DFT (PBEsol) gives Pd$_{3}$Co in I4/mmm a mean atomic volume of 13.7 Å3/atom. hybrid DFT (HSE06) predicts that a (100) slab of CuY$_{3}$O in Cmcm (film thickness 3.6 Å) (remark: doubtful: it includes the strain energy of another functional's geometry) has a surface energy σ of 0.93 J/m^2. DFT (r2SCAN) gives a (110) slab of BiCaO$_{2}$I in Cmcm (film thickness 5.2 Å) an E$_{vac}$ − E$_{CBM}$ of 1.80 eV. DFT (PBEsol) gives Zr$_{3}$Sn$_{2}$Se$_{8}$ in C2/m a ΔE$_{f}$ of -1.00 eV/atom. optB88-vdW predicts that a (101) slab of tetragonal YLiF$_{4}$ (film thickness 9.3 Å) (remark: doubtful: the cell's symmetry or starting geometry may have kept it from a lower structure) has an E$_{vac}$ − E$_{CBM}$ of 1.78 eV. vdW-DF2 predicts that Al$_{2}$ZnTe$_{4}$ in P$\bar{4}$2m has a theoretical width of the largest electronic gap close to E$_{F}$ of 1.163 eV and a theoretical occupied-unoccupied gap of 1.163 eV. DFT (r2SCAN) gives I on the Se site (site 2 of 2) in GaY$_{8}$Se$_{4}$S$_{3}$ in R$\bar{3}$m (6.25% I doping) a unit cell dimension a of 8.028 angstrom, a unit cell dimension c of 20.13 angstrom, an average distance from the impurity site to the 6 nearest atoms of 3.106 angstrom and a relative change in mean atomic volume of 0.878 %. DFT (r2SCAN) gives a (11$\bar{2}$0) slab of InZr$_{4}$SiC$_{2}$ in P$\bar{6}$m2 (film thickness 6.6 Å) an electronic density of states near the Fermi level (within about 0.2 eV) of 0.614 states/eV per atom. MGGAC predicts that a neutral P self-interstitial in Al$_{7}$P$_{2}$As$_{5}$ in I$\bar{4}$m2 (70 atoms per supercell) has a cell spin magnetic moment of 1 μ_B and a maximum local spin moment of 0.295 μ_B. DFT (PBEsol) predicts that TiCoAl in I4mm has an electronic density of states near the Fermi level (within about 0.4 eV) of 0.940 states/eV per atom. r2SCAN+D3(BJ) gives NbTa$_{3}$S$_{8}$ in R$\bar{3}$m an electronic density of states near the Fermi level (within about 0.4 eV) of 0.472 states/eV per atom and a ΔH$_{mix}$ relative to TaS$_{2}$ (R$\bar{3}$m) and NbS$_{2}$ (R$\bar{3}$m) of -2.544 meV atom⁻¹. hybrid DFT (HSE06) predicts that a (100) slab of RuCeSi$_{3}$ in I4mm (film thickness 10.4 Å) has a theoretical band-gap energy of 0.00 eV. When bulk RuCeSi3 (I4mm) is measured, the band gap is 0 eV (a metal, no gap). hybrid DFT (HSE06) predicts that a neutral Ge vacancy (site 2 of 2) in ScGe2TaO8 in I-4 (24-atom cell, from the pure elements) has a defect formation enthalpy ΔH$_{f}$ of 11.18 eV. hybrid DFT (HSE06) gives the (001) surface of TiGeO4 in P21/c (9.8 Å film) an E$_{vac}$ − E$_{CBM}$ of 4.28 eV. HSE06+D3 predicts that a sheet of CdSbO2F in P21/m (1 layer) has a theoretical band-gap energy of 3.47 eV. hybrid DFT (HSE06) gives GaCdCuS$_{3}$ in Cm an electron effective mass m* of 0.18 m_0. DFT (r2SCAN) predicts that Cd2Mg2SSe3 in Cm has a harmonic mean of the directional hole effective masses of 0.470 m_0. DFT (PBEsol) predicts that Zn$_{2}$SeTe in I$\bar{4}$2d has a lowest Γ-point phonon frequency excluding acoustic modes (imaginary reported as negative) of 59.51 cm⁻¹. r2SCAN+rVV10 predicts that Ni on the Al site in chalcopyrite AlCuTe$_{2}$ (25% Ni doping) has a theoretical width of the largest electronic gap close to E$_{F}$ of 1.204 eV and a theoretical occupied-unoccupied gap of 0.000 eV. In experiments on undoped AlCuTe2 (I-42d), the band gap is 2.18 eV (single crystal, 80 K, absorption edge from transmission and reflection). PET-OMat-S (machine-learned potential) gives Ru on the Fe site in Fe$_{4}$VTa in F$\bar{4}$3m (site fraction 1/16) a substitution energy E$_{sub}$ of 0.30 eV. SOGGA gives a (010) slab of In$_{3}$ZrHf$_{2}$ in Cmmm (film thickness 6.6 Å) (remark: doubtful: it includes the strain energy of another functional's geometry) a surface energy σ of 1.66 J/m^2. LC-ωPBE gives AlB$_{5}$N$_{6}$ in P3m1 a theoretical width of the largest electronic gap close to E$_{F}$ of 10.09 eV and a theoretical occupied-unoccupied gap of 10.09 eV. HISS+SOC gives the (001) surface of CoGeTe in Pbca (5.5 Å film) an E$_{vac}$ − E$_{CBM}$ of 4.56 eV. hybrid DFT (HSE06) gives a (001) slab of pyrite PdN$_{2}$ (film thickness 9.7 Å) a theoretical min. direct gap of 0.158 eV. HSEsol gives As on the Ge site in Rh$_{5}$Sc$_{2}$B$_{2}$Ge in P4/mbm (site fraction 1/4) an electronic density of states near the Fermi level (within about 0.4 eV) of 0.177 states/eV per atom. vdW-DF-cx predicts that Ag substituting for Au in AuCu4Sn3 in Pmm2 (1 in 4) (remark: doubtful: it includes the strain energy of another functional's geometry) has a substitution energy E$_{sub}$ of 0.28 eV. DFT (r2SCAN) gives Cd on the Ga site in GaBaBO$_{3}$F$_{2}$ in P6$_{3}$/m (site fraction 1/6) a cell spin magnetic moment of 1 μ_B and a maximum local spin moment of 0.155 μ_B. BEEF-vdW predicts that the (100) surface of BaZn2Sb2 in P4/nmm (7.6 Å film) has a vacuum work function of 3.81 eV. DFT (r2SCAN) gives rock salt HfN a unit cell dimension a of 4.526 angstrom. When it is measured, a = 4.527 Å (powder X-ray diffraction). DFT (PBEsol) gives the (110) surface of CaYCu2Ga4 in Amm2 (8.9 Å film) a surface energy σ of 1.40 J/m^2. hybrid DFT (HSE06) predicts that a neutral P vacancy in Ru3P2 in P-3m1 (30-atom cell) has an electronic density of states near the Fermi level (within about 0.4 eV) of 0.426 states/eV per atom. DFT (PBEsol) predicts that a (11$\bar{2}$0) slab of AuCs$_{5}$As$_{2}$ in R$\bar{3}$m (film thickness 9.2 Å) has an ionization potential of 2.08 eV.